| Compound | Symmetry | Case | Method | Remark | Mean atomic volume [Å³ per atom] | expt. |
|---|---|---|---|---|---|---|
| InBiS2 | C2/m | - | r²SCAN | - | 26.1 | - |
| HfTiSi2 | Pmn21 | - | PBEsol | - | 15.6 | - |
| Mg2Zn3CdS2Se4 | P1 | -4.5% biaxial strain in the (100) plane | HSE06 | - | 22.6 | - |
| NaScO2 | R-3m | at 12 GPa | HISS | - | 14.8 | - |
| SrNiSiN | P4/nmm | - | SevenNet-0 (machine-learned potential) | doubtful: it relaxed to a cell whose proportions differ from the given one's by over 8% | 15.8 | - |
| Rb3CdH5 | I4/mcm | +0.8% biaxial strain in the (001) plane | r²SCAN | - | 21.6 | - |
| Ga4Bi3Sb | P-43m | - | mBEEF | - | 31.2 | - |
| InAl2GaAsBi3 | Pm | at 3 GPa | r²SCAN+D3(BJ)-ATM+SOC | - | 29.1 | - |
| InAlS2 | P-1 | - | WC | - | 23.0 | - |
| Nb4N5 | I4/m | -1.6% biaxial strain in the (001) plane | PET-MAD-S 1.6 (machine-learned potential) | - | 10.9 | unstrained Nb4N5 (I4/m): volume 11.28 Å³/atom (diffraction) |
| SeO2 | P212121 | - | MACE-MPA-0 (machine-learned potential) | doubtful: it relaxed to a cell whose proportions differ from the given one's by over 8% | 17.8 | SeO2 (P42/mbc): volume 14.65 Å³/atom (173 K, diffraction) |
| Li2InGaO4 | I-4 | at 3 GPa | PBEsol | - | 11.4 | - |
| Pd2AgAu | P2/m | - | r²SCAN | - | 16.1 | - |
| SrP | P-62m | - | PET-MAD-S 1.6 (machine-learned potential) | - | 28.5 | volume 28.14 Å³/atom (diffraction) |
| rhombohedral GeTe | - | -1.6% biaxial strain in the (10-10) plane | LDA | - | 24.9 | unstrained GeTe (Fm-3m): volume 27.27 Å³/atom (diffraction) |
| SrZnO2 | P4/mmm | - | PBEsol | - | 13.7 | SrZnO2 (Pnma): volume 13.90 Å³/atom (diffraction) |